First-principles data

O3-lithium chromium oxide by DFT (PBE) (remark: not the ground state; doubtful: it includes the strain energy of another functional's geometry) → enthalpy of formation -2.14 eV per atom
Nb4CN3 (Cmmm) by DFT (LDA) → D(E) averaged from about 0.2 eV below to about 0.2 eV above E_F 0.416 states/eV per atom
ordered Hf₀.₂₅Zr₀.₇₅S₂ (I4̄2m), at a pressure of 1.5 GPa by PET-MAD-S 1.6 (machine-learned potential) → volume 20.8 Å³/atom
ZnSn2GeO4 (Cm), at 4 GPa by rev-vdW-DF2 → volume 14.2 Å³/atom
ordered In₀.₇₅Ga₀.₂₅P (R3m), -0.8% (0001) biaxial strain by DFT (PBEsol) → calculated band gap 0.52 eV [lab value: In0.75Ga0.25P (P63mc): band gap = 1.6 eV (nanostructure, 10 K, photoluminescence assigned to band-to-band emission)]
VSn₂Se₆, two-dimensional crystal, +3% in-plane biaxial strain by DFT (r2SCAN) → D(E) averaged from about 0.2 eV below to about 0.2 eV above E_F 0.421 states/eV per atom, spin polarization near the Fermi level 70.65 %, maximum local spin moment 1.339 Bohr magnetons
Ni₂Pt₃Fe₅ (P4/mmm) by rSCAN → D(E) averaged from about 0.2 eV below to about 0.2 eV above E_F 0.652 states/eV per atom, spin polarization near the Fermi level -54.01 %, maximum local spin moment 3.111 Bohr magnetons
NbSSe, two-dimensional crystal, +2% in-plane biaxial strain by DFT (r2SCAN) (remark: doubtful) → electron work function 6.02 eV
InAl2B3N6 (Amm2) by DFT (LDA) (remark: doubtful) → hole eff. mass (directional harmonic avg.) 1.057 mₑ
Ga₂CrMn (Fm3̄m), [110], [001] shear strain component = +2.25% by MACE-MPA-0 (machine-learned potential) → energy difference ΔE with respect to the unstrained lattice 1.458 meV atom⁻¹, shear stress τ 1.460 GPa
Zr₂SnPbO₆ (P4/mmm) by SevenNet-l3i5 (machine-learned potential) → C44 49.37 GPa
ordered Ga₀.₇₅Al₀.₂₅P₀.₅As₀.₅ (Pm), -0.8% (001) biaxial strain by HSE06@PBE → calculated minimum direct band gap 1.946 eV